Calculated properties

Formula  Symmetry  Functional  V/N [Å^3/atom]  experimental value
tetragonal Ti2GeO6  I41/amd  DFT-HSE06  11.0  -
orthorhombic zinc silicate  Pbca  DFT-HSE06  11.7  Zn2SiO4 (R-3): volume = 12.46 Å³/atom (diffraction)
monoclinic Mn6Ge  P21/m  DFT-r2SCAN  14.6  -
tetragonal Ti2Si  I4/mcm  DFT-r2SCAN  15.4  -